DFT results

According to DFT (PBE), cubic spinel zinc indate has a lattice constant a of 9.054 Å.
According to DFT (PBE), Pb on the In site (PbIn) in cubic indium nitride (1 out of 16) has a lattice constant a of 5.073 Å, a mean distance from the doped site to its 4 nearest neighbours of 2.247 Å and a change in volume per atom of 1.284 %.
At the DFT (PBE) level, Si on the Al site (SiAl) in AlCu (space group P-6m2, No. 187) (1 out of 18) shows a lattice constant a of 2.782 Å, a lattice constant c of 4.094 Å, a mean distance from the doped site to its 12 nearest neighbours of 2.680 Å and a change in volume per atom of -0.175 %.
At the DFT (PBEsol) level, Ti4CN (space group I-4m2) shows a lattice constant a of 4.159 Å, a lattice constant c of 8.804 Å, a density of 4.744 g/cm³, a mean distance to the nearest neighbour of 2.057 Å and a shortest distance between two atoms of 2.046 Å.
At the DFT (PBEsol) level, Ga3AlN3As (space group P3m1, No. 156) shows a lattice constant a of 3.329 Å and a lattice constant c of 22.67 Å.
At the r2SCAN meta-GGA level, TaInSe2 (space group P-6m2, No. 187) shows a lattice constant a of 3.439 Å and a lattice constant c of 9.341 Å.
At the DFT (PBE) level, P on the N site (PN) (next to 3 Ta and 3 W) in TaW2CN2 (space group Cm, No. 8) (x_P = 25%) shows a lattice constant a of 7.844 Å, a lattice constant b of 3.003 Å, a lattice constant c of 5.944 Å, a mean distance from the doped site to its 6 nearest neighbours of 2.348 Å and a change in volume per atom of 7.734 %.
At the r2SCAN meta-GGA level, N on the C site (NC) in HfTiC2 (space group R-3m, No. 166) (1 out of 14) shows a lattice constant a of 3.176 Å, a lattice constant c of 15.49 Å, a mean distance from the doped site to its 6 nearest neighbours of 2.249 Å and a change in volume per atom of -0.473 %.
According to rev-vdW-DF2, Sb2Se2Te (space group R3m, No. 160) has a lattice constant a of 4.145 Å, a lattice constant c of 29.06 Å, a density of 6.096 g/cm³, a mean distance to the nearest neighbour of 2.931 Å and a mean spacing of the layers of 9.685 Å. In experiments on it, a = 4.112, c = 29.495 Å (diffraction).
At the r2SCAN meta-GGA level, As on the Te site (AsTe) in NaAlSTe (space group Pmm2, No. 25) (1 out of 8) shows a lattice constant a of 3.811 Å, a lattice constant b of 4.169 Å, a lattice constant c of 6.950 Å, a mean distance from the doped site to its 2 nearest neighbours of 2.433 Å and a change in volume per atom of -1.745 %.
At the DFT (PBEsol) level, Cd on the Li site (CdLi) (9-fold site) in hexagonal lithium antimonide (1 out of 18) shows a lattice constant a of 4.656 Å, a lattice constant c of 8.260 Å, a mean distance from the doped site to its 9 nearest neighbours of 2.944 Å and a change in volume per atom of 0.586 %.
At the DFT (PBE) level, Si on the Ga site (SiGa) (site 2 of 3) in Ga4AlB3N8 (space group Pmm2, No. 25) (1 out of 8) shows a lattice constant a of 2.914 Å, a lattice constant b of 5.925 Å, a lattice constant c of 8.463 Å, a mean distance from the doped site to its 4 nearest neighbours of 1.759 Å and a change in volume per atom of -1.182 %.
At the DFT (PBE) level, Sb on the Cr site (SbCr) in SrCrO2 (space group P4/mmm, No. 123) (1 out of 8) shows a lattice constant a of 4.038 Å, a lattice constant c of 3.463 Å, a mean distance from the doped site to its 4 nearest neighbours of 2.148 Å and a change in volume per atom of 2.683 %.
At the DFT (PBE) level, B on the N site (BN) (site 2 of 2) in Hf5C2N3 (space group C2/m, No. 12) (1 out of 9) shows a lattice constant a of 5.638 Å, a lattice constant b of 3.257 Å, a lattice constant c of 13.40 Å, a mean distance from the doped site to its 6 nearest neighbours of 2.327 Å and a change in volume per atom of 1.247 %.
According to DFT (PBE), Pb substituting for Mo (next to 4 Mo and 8 Ru) in Mo3Ru5 (space group Pmm2) (under +3% of biaxial strain in the (001) plane ({10-10} on the underlying hexagonal axes), 1 in 12) has a lattice constant a of 2.857 Å, a lattice constant b of 9.055 Å, a lattice constant c of 4.676 Å, a mean distance from the doped site to its 12 nearest neighbours of 2.878 Å and a change in volume per atom of 0.702 %.
According to r2SCAN meta-GGA, Br on the Te site (BrTe) in Li2Cu2SeTe (space group P4mm, No. 99) (1 out of 4) has a lattice constant a of 3.931 Å, a lattice constant c of 6.786 Å, a mean distance from the doped site to its 9 nearest neighbours of 2.897 Å and a change in volume per atom of -0.073 %.
At the DFT (PBEsol) level, F on the O site (FO) (next to 2 Ru and 1 W) in WRuO4 (space group P-421m, No. 113) (1 out of 16) shows a lattice constant a of 4.817 Å, a lattice constant c of 5.623 Å, a mean distance from the doped site to its 3 nearest neighbours of 2.139 Å and a change in volume per atom of 1.645 %.
According to r2SCAN meta-GGA, Sb on the Sn site (SbSn) in Ba2ZrSnO6 (space group Fm-3m, No. 225) (1 out of 4) has a lattice constant a of 8.361 Å, a mean distance from the doped site to its 6 nearest neighbours of 2.113 Å and a change in volume per atom of 1.085 %.
At the r2SCAN meta-GGA level, SnGeSiN4 (space group Imma, No. 74) shows a lattice constant a of 5.878 Å, a lattice constant b of 5.931 Å and a lattice constant c of 8.359 Å.
At the r2SCAN meta-GGA level, B2 RuGa (space group Pm-3m, No. 221) shows a lattice constant a of 3.000 Å. Experiment gives RuGa (Pm-3m) a = 3.01 Å (CsCl type).
According to r2SCAN meta-GGA, Cd2SeTe (space group P4/nmm, No. 129) has a lattice constant a of 4.176 Å, a lattice constant c of 11.81 Å, a density of 6.956 g/cm³, a mean distance to the nearest neighbour of 2.829 Å and a shortest distance between two atoms of 2.765 Å.
At the DFT (PBE) level, Zn6S5Te (space group Cm, No. 8) shows a lattice constant a of 20.44 Å, a lattice constant b of 3.940 Å and a lattice constant c of 6.817 Å.
According to DFT (PBEsol), Zr on the Ti site (ZrTi) in HfTiN2 (space group P4/mmm, No. 123) (x_Zr = 12.5%) has a lattice constant a of 3.106 Å, a lattice constant c of 4.388 Å, a mean distance from the doped site to its 6 nearest neighbours of 2.248 Å and a change in volume per atom of 1.335 %.
According to DFT (PBE), rhombohedral perovskite lanthanum aluminate has a lattice constant a of 5.411 Å, a lattice constant c of 13.19 Å, a density of 6.373 g/cm³, a mean distance to the nearest neighbour of 2.036 Å and a mean distance from La to its 12 nearest neighbours of 2.705 Å. When it is measured, a = 3.79 Å (pseudo-cubic perovskite, single crystal, pseudo-cubic lattice parameter) and the density is 6.51 g/cm³ (rhombohedral perovskite).
According to DFT (PBE), Zn on the In site (ZnIn) in InAl3N4 (space group P3m1, No. 156) (1 out of 4) has a lattice constant a of 3.199 Å, a lattice constant c of 10.53 Å, a mean distance from the doped site to its 4 nearest neighbours of 2.016 Å and a change in volume per atom of -2.087 %.
According to DFT (PBEsol), InGaAlN3 (space group P3m1, No. 156) has a lattice constant a of 3.259 Å and a lattice constant c of 8.082 Å.
According to DFT (PBEsol), a freestanding sheet of Sb4SSeTe4 has a lattice constant a of 4.133 Å, a lattice constant b of 7.155 Å and a height between the outermost atoms of 7.259 Å.
At the DFT (PBEsol) level, Ba on the Sr site (BaSr) in SrHfP2 (space group R-3m, No. 166) (1 out of 7) shows a lattice constant a of 3.860 Å, a lattice constant c of 20.58 Å, a mean distance from the doped site to its 6 nearest neighbours of 3.036 Å and a change in volume per atom of 1.227 %.
At the r2SCAN+D3(BJ) level, As on the S site (AsS) (site 3 of 7) in Mo4S7Se (space group P3m1, No. 156) (x_As = 4.76%) shows a lattice constant a of 3.196 Å, a lattice constant c of 24.55 Å, a mean distance from the doped site to its 3 nearest neighbours of 2.526 Å and a change in volume per atom of -0.334 %.
According to DFT (PBEsol), HfN (space group Immm) has a lattice constant a of 3.172 Å, a lattice constant b of 3.176 Å, a lattice constant c of 4.492 Å, a density of 14.12 g/cm³, a mean distance to the nearest neighbour of 2.244 Å and a mean distance from Hf to its 6 nearest neighbours of 2.245 Å. In experiments on HfN (Fm-3m), the density is 13.8 g/cm³.
According to PBE+D3(BJ), niobium diselenide (space group P63/mmc, No. 194) has a lattice constant a of 3.423 Å, a lattice constant c of 12.57 Å, a density of 6.530 g/cm³, a mean distance to the nearest neighbour of 2.594 Å and a mean spacing of the layers of 6.286 Å. In experiments on it, a = 3.45 Å (hexagonal) and the density is 6.3 g/cm³.
At the r2SCAN meta-GGA level, In2Ga3Sb5 (space group C2) shows a lattice constant a of 14.05 Å, a lattice constant b of 6.303 Å and a lattice constant c of 9.940 Å.